SrAuP in P63/mmc, (11-20) surface, 6.5 Å film | DFT (r2SCAN) | computed direct band gap: 0.201 eV
rhombohedral MgLaPdAg in No. 160, (112̄0) face, 9.3 Å film | DFT (r2SCAN) | surface energy γ: 0.99 J m⁻²
orthorhombic CsYZnTe₃ in No. 63, substitutional As impurity at the Te site (As_Te) (6-fold site), 1 in 18 | BEEF-vdW (remark: doubtful: it includes the strain energy of another functional's geometry) | substitutional energy: 1.69 eV
monoclinic Mn₃FeB₄ in No. 6 | DFT (r2SCAN) | average volume per atom: 8.3 Å³/atom
Mg4IrRh3 in R-3m, (10-10) surface, 6.3 Å film | r2SCAN+D3(BJ) | density of electronic states g(E) within roughly 0.2 eV on either side of the Fermi level: 0.724 states/eV per atom
cubic NaLuRuH₆ in No. 216, substitutional Hf impurity at the Lu site (Hf_Lu), 1 in 4 | DFT (r2SCAN) | unit-cell edge length a: 6.824 Å | doped-site bond distance d_avg, averaged over the 12 nearest neighbours: 2.316 Å | change in average atomic volume: -2.675 %
cubic antiperovskite Sr₃NBi, substitutional S impurity at the N site (S_N), 1 in 7 | hybrid DFT (HSE06) (remark: doubtful: it includes the strain energy of another functional's geometry) | substitutional energy: -2.12 eV
orthorhombic KCNS | MACE-MPA-0 (machine-learned potential) | average volume per atom: 22.2 Å³/atom; vs observed: volume = 20.93 Å³/atom (diffraction)